Simulation summary

* Ba3O2Te (I4/mmm, tetragonal): r2SCAN meta-GGA calculated bandgap 2.36 eV
* A-type Y2O3 (P-3m1, trigonal): G0W0 with spin-orbit coupling calculated bandgap 6.33 eV; vs observed: Y2O3 (Ia-3): optical gap = 5.61 eV (polycrystal, Tauc analysis of the UV absorption edge)
* Hf3Zr3TaOs2 (I4mm): r2SCAN meta-GGA calculated bandgap 0.00 eV
* Tc4N (P2/m, monoclinic): r2SCAN meta-GGA calculated bandgap 0.00 eV
* Si2H2Se3 (P61, hexagonal): HSE06 hybrid DFT calculated bandgap 3.84 eV
* Sb4As3 (R-3m, rhombohedral): r2SCAN+rVV10 calculated bandgap 0.00 eV
* WMoC2 (P-6m2): HSE06 hybrid DFT calculated bandgap 0.00 eV; vs observed: band gap = 0 eV (hexagonal, a metal, no gap)
* HfSc5N5 (C2/m, monoclinic): r2SCAN meta-GGA calculated bandgap 0.00 eV
* Ga2Y (P6/mmm, hexagonal): r2SCAN meta-GGA calculated bandgap 0.00 eV; vs observed: band gap = 0 eV (C32, a metal, no gap)
* In2PtSr (Cmcm, orthorhombic): r2SCAN meta-GGA calculated bandgap 0.00 eV
* corundum (Al2O3): GW (G0W0 from r2SCAN) calculated bandgap 9.64 eV; vs observed: band gap = 8.8 eV
* In3ClF2 (P4/nmm): HSE06 hybrid DFT calculated bandgap 0.95 eV
* TeO3 (Im-3): DD-RSH-CAM with spin-orbit coupling calculated bandgap 4.00 eV; vs observed: TeO3 (VF3-type rhombohedral (phase I, beta-TeO3), R-3c): band gap = 3.25 eV (powder)
* Ga2BeGeN4 (Pmn21, orthorhombic): HSE06 hybrid DFT calculated bandgap 4.00 eV
* Cd9O2S7 (P-4m2, tetragonal): HSE06 hybrid DFT calculated bandgap 0.87 eV
* Hf4Ga2N (P4/mmm): r2SCAN meta-GGA calculated bandgap 0.00 eV